DFT results

| formula | space group | theory | volume per atom [Å³ per atom] | measured |
|---|---|---|---|---|
| pyrochlore La₂Ti₂O₇ | Fd-3m | PET-OMAD-S (machine-learned potential) | 13 | La2Ti2O7 (P21): volume = 12.65 Å³/atom (diffraction) |